{"compound": "ordered Al0.5Sc0.5N", "space_group": "C2/m, monoclinic", "system": "under biaxial strain of -1.5% in the (100) plane", "method": "r²SCAN-L", "average volume per atom [Å3/atom]": 9.7}
{"compound": "InHg2AgSe4", "space_group": "I-42m, tetragonal", "system": "under biaxial strain of -2% in the (001) plane", "method": "SCAN+rVV10", "average volume per atom [Å3/atom]": 27.8}
{"compound": "Mg2ZnN2", "space_group": "I4/mmm", "system": "at 12 GPa", "method": "PBEsol", "average volume per atom [Å3/atom]": 10.9}
{"compound": "ZnZr3", "space_group": "I4/mmm, tetragonal", "method": "r²SCAN+SOC", "average volume per atom [Å3/atom]": 20.6}
{"compound": "ZnPt5", "space_group": "P4/mmm, tetragonal", "method": "LAK", "average volume per atom [Å3/atom]": 15.7}
{"compound": "MgHg2Be2S5", "space_group": "Imm2", "method": "HSE06", "average volume per atom [Å3/atom]": 20.1}
{"compound": "YInSe2", "space_group": "R-3m", "method": "r²SCAN", "average volume per atom [Å3/atom]": 28.6}
{"compound": "MnP-type tungsten phosphide", "space_group": "Pnma, orthorhombic", "lab value": "volume 14.39 Å³/atom (diffraction)", "method": "r²SCAN+SOC", "average volume per atom [Å3/atom]": 14.5}
{"compound": "YAsTe", "space_group": "P4/nmm, tetragonal", "system": "at p = 4.5 GPa", "method": "PET-OMat-S (machine-learned potential)", "average volume per atom [Å3/atom]": 23.7}
{"compound": "ZrAgZn2", "space_group": "Fm-3m", "method": "PET-OMat-S (machine-learned potential)", "average volume per atom [Å3/atom]": 17.0}
{"compound": "ZnRh3", "space_group": "Pmmm, orthorhombic", "method": "BEEF-vdW", "average volume per atom [Å3/atom]": 14.3}
{"compound": "AlPdLi2", "space_group": "F-43m, cubic", "lab value": "volume 13.72 Å³/atom (diffraction)", "method": "PET-OMat-S (machine-learned potential)", "average volume per atom [Å3/atom]": 14.2}
{"compound": "hexagonal zirconium monoxide", "space_group": "P-62m, hexagonal", "lab value": "ZrO (Fm-3m): volume 12.33 Å³/atom (diffraction)", "method": "LDA", "average volume per atom [Å3/atom]": 12.4}
{"compound": "HfBaAs2", "space_group": "P6_3/mmc, hexagonal", "method": "r²SCAN+SOC", "average volume per atom [Å3/atom]": 26.4}
{"compound": "B1 zinc oxide", "system": "-1.5% [001] uniaxial strain", "lab value": "unstrained ZnO (P63mc): volume 11.80 Å³/atom (diffraction)", "method": "PET-MAD-S 1.6 (machine-learned potential)", "average volume per atom [Å3/atom]": 9.7}
{"compound": "TlYGeCl6", "space_group": "P312, trigonal", "method": "r²SCAN", "average volume per atom [Å3/atom]": 31.8}
{"compound": "Na2AlGaSe4", "space_group": "I-42m", "method": "PBEsol", "average volume per atom [Å3/atom]": 22.4}
{"compound": "W3Hf2Ta", "space_group": "P4/mmm, tetragonal", "method": "r²SCAN", "average volume per atom [Å3/atom]": 17.8}
{"compound": "Zr2TiMnAl3", "space_group": "P6mm", "method": "mBEEF", "remark": "doubtful", "average volume per atom [Å3/atom]": 17.5}
{"compound": "Zn2OS", "space_group": "I-42d, tetragonal", "method": "HSE06", "average volume per atom [Å3/atom]": 15.4}
{"compound": "ZrHfS3Te", "space_group": "Cm, monoclinic", "system": "under biaxial strain of -0.75% in the (100) plane", "method": "HSE06+D3(BJ)", "average volume per atom [Å3/atom]": 23.2}
{"compound": "cuprous aluminum tetrachloride", "space_group": "I-4, tetragonal", "lab value": "CuAlCl4 (Pna21): volume 25.06 Å³/atom (293 K, diffraction)", "method": "PBEsol", "average volume per atom [Å3/atom]": 24.6}
{"compound": "ordered GaSb0.75P0.25", "space_group": "P-43m, cubic", "system": "-3% [111] uniaxial strain", "method": "HISS", "average volume per atom [Å3/atom]": 25.5}
{"compound": "Ba2SrPbTe3S", "space_group": "Pm", "method": "PET-MAD-S 1.6 (machine-learned potential)", "average volume per atom [Å3/atom]": 37.4}